r2SCAN gives a sheet of orthorhombic germanium selenide (layer count 1) (remark: doubtful: it includes the strain energy of another functional's geometry) an enthalpy of formation of -0.13 eV per atom.

LDA predicts that a sheet of Mo<sub>2</sub>Se<sub>3</sub>Te has an enthalpy of formation of -0.57 eV per atom.

PET-OMat-S (machine-learned potential) gives a sheet of VPBr [P63mc] (1 layer) (remark: doubtful: it includes the strain energy of another functional's geometry) an enthalpy of formation of -0.41 eV per atom.

PBEsol predicts that PdSi [P213] (remark: doubtful: it includes the strain energy of another functional's geometry) has an enthalpy of formation of -0.44 eV per atom. In the lab, PdSi (Pnma) shows a formation enthalpy of -57.8 kJ/mol.

PBEsol predicts that trigonal mercury selenide [P3<sub>2</sub>21] (remark: doubtful: it includes the strain energy of another functional's geometry) has an enthalpy of formation of -0.15 eV per atom. Experimentally, HgSe (F-43m) has a formation enthalpy of -59.5 kJ/mol (298 K).

PBEsol predicts that monoclinic Sn<sub>3</sub>GeSi<sub>2</sub>N<sub>8</sub> [Pm] has an enthalpy of formation of -0.15 eV per atom.

LDA gives Ga8Se5S3 [P3m1] (remark: doubtful: it includes the strain energy of another functional's geometry) an enthalpy of formation of -0.60 eV per atom.

PBEsol predicts that orthorhombic hafnium titanate [P2<sub>1</sub>2<sub>1</sub>2] has an enthalpy of formation of -3.36 eV per atom. Measurements on HfTiO4 (orthorhombic alpha-PbO2 type, disordered, Pbcn) find a formation enthalpy of -2034 kJ/mol (powder, 298 K, oxide-melt solution calorimetry with tabulated oxide enthalpies).

PBE predicts that monoclinic Pb<sub>3</sub>Ge<sub>8</sub>Si<sub>3</sub> [Cm] has an enthalpy of formation of 0.17 eV per atom.

MACE-MPA-0+D3(BJ) (machine-learned potential) predicts that KLiBi2Al2Ta2O12 [I4mm] has an enthalpy of formation of -2.56 eV per atom.

rev-vdW-DF2 gives monoclinic MgP<sub>2</sub>SnS<sub>6</sub> [C2] an enthalpy of formation of -0.64 eV per atom.

PBE gives YTi3O6 [R3] an enthalpy of formation of -2.96 eV per atom.

PBE+D3(BJ) predicts that 1T-HfSe2 [P-3m1] has an enthalpy of formation of -1.34 eV per atom.

r2SCAN predicts that D019 WIr<sub>3</sub> has an enthalpy of formation of -0.36 eV per atom.

PBEsol predicts that monoclinic tungsten dioxide [P2<sub>1</sub>/c] (remark: doubtful: it includes the strain energy of another functional's geometry) has an enthalpy of formation of -1.72 eV per atom. Measurements on it find a formation enthalpy of -589.5 kJ/mol (298.15 K).

PBE predicts that orthorhombic PtPd<sub>3</sub>Ni<sub>2</sub>Si<sub>3</sub> [Amm2] (remark: doubtful: it includes the strain energy of another functional's geometry) has an enthalpy of formation of -0.62 eV per atom.